Computed values

CsHgPuS3 [Cmcm] | r2SCAN+rVV10 | Pu atomic magnetic moment μ(Pu): 4.77 μ_B
Y2Ni2Sb [P4/mbm, no. 127] | r2SCAN meta-GGA | yttrium 4d density of states at the Fermi energy per eV per yttrium atom: 0.68 | nickel 3d density of states at the Fermi energy per eV per nickel atom: 0.44 | antimony 5s density of states at the Fermi energy per eV per antimony atom: 0.014 | antimony 5p density of states at the Fermi energy per eV per antimony atom: 0.24
KNaPtH6 [P312, no. 149] | r2SCAN shifted to the HSE06 gap | n(0): 1.73 | electronic part of the relative permittivity (ε_el): 2.98 | 589 nm refractive index: 1.77 | long-wavelength Δn: 0.004 | Δn at 589 nm: 0.005 | Abbe coefficient: 26
Ba2Pd4AgSn3 [P-4m2] | r2SCAN meta-GGA | volume per atom: 24.2 Å³/atom
Sc4Fe3Al16 [P4/mmm, no. 123] | r2SCAN meta-GGA | E_f: -0.36 eV atom⁻¹
YMgZnGa [F-43m, no. 216] | r2SCAN meta-GGA (remark: metallic, and in good metals electrons carry most of the heat) | B/G: 1.72 | longitudinal sound velocity v_L: 4.72 km/s | v_t: 2.70 km/s | Debye velocity: 3.00 km/s | Debye temperature T_D: 329 K | κ_ph,min: 0.77 W m-1 K-1
Zr5CuGe3 [P6_3/mcm, no. 193] | r2SCAN meta-GGA | zirconium 4d density of states at the Fermi energy per eV per zirconium atom: 1.01 | copper 3d density of states at the Fermi energy per eV per copper atom: 0.10 | germanium 4s density of states at the Fermi energy per eV per germanium atom: 0.013 | germanium 4p density of states at the Fermi energy per eV per germanium atom: 0.12
Sr2Ag3Sn6 [P-62m, no. 189] | r2SCAN meta-GGA | strontium 4d density of states at the Fermi energy per eV per strontium atom: 0.33 | silver 4d density of states at the Fermi energy per eV per silver atom: 0.061 | tin 5s density of states at the Fermi energy per eV per tin atom: 0.087 | tin 5p density of states at the Fermi energy per eV per tin atom: 0.38
VCrGeC [P-3m1, no. 164] | r2SCAN meta-GGA | ⟨V_Bader⟩(V): 9.0 Å3 | ⟨V_Bader⟩(Cr): 9.3 Å3 | ⟨V_Bader⟩(Ge): 18.6 Å3 | ⟨V_Bader⟩(C): 10.6 Å3
Tl2Ti(IO3)6 [R-3] | r2SCAN meta-GGA | elastic constant C15: 5.6 GPa
platinum monoboride [P-1, no. 2] | r2SCAN meta-GGA | volume per atom: 11.8 Å³/atom [measured: PtB (P63/mmc): volume 9.91 Å³/atom (diffraction)]
NaAlSe2 [I4/mcm] | r2SCAN meta-GGA | E(VB) − E(VB−1): 0.55 eV